{"formula": "cubic zirconium nitride", "case": "neutral missing N atom (VN), 32 atoms per supercell", "xc": "PBE", "density of states N(E) averaged over approximately EF ± 0.4 eV [states/eV per atom]": 0.363}
{"formula": "monoclinic S4SnTa", "sg": "P2/m, no. 10", "xc": "r²SCAN+D3(BJ)", "length of lattice vector a [angstrom]": 5.777, "cell parameter along the b axis [angstrom]": 3.530, "lattice constant c [angstrom]": 6.451, "mass per unit volume [g/cm3]": 5.401, "average nearest-neighbor distance ⟨dNN⟩ [angstrom]": 2.484, "lattice angle β of the conventional cell [degrees]": 90.93}
{"formula": "Th4AsP3", "sg": "Im-3m", "xc": "PBEsol", "cell volume per atom [Å3/atom]": 22.0}
{"formula": "1T-titanium diselenide", "xc": "rev-vdW-DF2", "formation energy [eV per atom]": -1.15}
{"formula": "alpha-germanium selenide", "case": "two-dimensional structure, 2L", "xc": "GLLB-SC", "calculated direct gap Eg,dir [eV]": 1.776, "observed": "GeSe (Pnma): smallest direct gap 1.52 eV (nanostructure, 4 layers, diffuse reflectance)"}
{"formula": "wurtzite gallium antimonide", "sg": "P63mc, no. 186", "case": "(10-10) slab, d_slab = 11.4 Å", "xc": "PBE", "surface energy γ [J/m^2]": 0.37}
{"formula": "Cu2InAl3", "sg": "Fmm2", "case": "(110) surface, 8.6 Å film", "xc": "PBE", "remark": "doubtful: it includes the strain energy of another functional's geometry", "surface energy γ [J/m^2]": 0.96}
{"formula": "trigonal Al2Si2Y", "sg": "P-3m1, no. 164", "case": "(11-20) slab, d_slab = 4.2 Å", "xc": "r²SCAN+SOC", "remark": "doubtful", "total DOS at the Fermi energy [states/eV per atom]": 0.372}